MACE-MPA-0 (machine-learned potential) gives MgMn₅S₃Se₃ (P3m1) (+1.5% biaxial strain in the (10-10) plane) a volume of 25.1 Å³/atom.
SevenNet-0 (machine-learned potential) predicts that CaFe₂OS₂ (Pmmn) has a volume of 19.2 Å³/atom.
LAK predicts that CaPd₂Si₂ (I4/mmm) has a volume of 17.9 Å³/atom.
PET-OMAD-S (machine-learned potential) gives TaNb2WC2 (P3m1) (P3m1 order with 10% unlike pairs) a volume of 13.4 Å³/atom.
PET-OMat-S (machine-learned potential) predicts that Be₃PbS₂Se₂ (R3m) has a volume of 19.6 Å³/atom.
DFT-PBE predicts that HgCdSeTe (R3m) has a volume of 33.3 Å³/atom.
DFT-PBE gives AlGaP₂ (Ima2) a volume of 20.9 Å³/atom.
DFT (LDA) predicts that NbP (niobium monophosphide) (P6̄m2) has a volume of 15.3 Å³/atom.
When ScN (Fm-3m) is measured, the volume is 10.94 Å³/atom (diffraction). MACE-MPA-0 (machine-learned potential) gives rock-salt scandium mononitride a volume of 11.5 Å³/atom.
DFT-PBE predicts that GaAl₅N₆ (P31m) (+2% biaxial strain in the (11-20) plane) has a volume of 11.1 Å³/atom.
DFT-r2SCAN predicts that Ga₅AlP₆ (C222) (+1.2% biaxial strain in the (001) plane) has a volume of 20.6 Å³/atom.
Experimentally, CoPt (P4/mmm) has a volume of 13.34 Å³/atom (diffraction). MACE-MPA-0 (machine-learned potential) gives L11 CoPt (R-3m) a volume of 13.7 Å³/atom.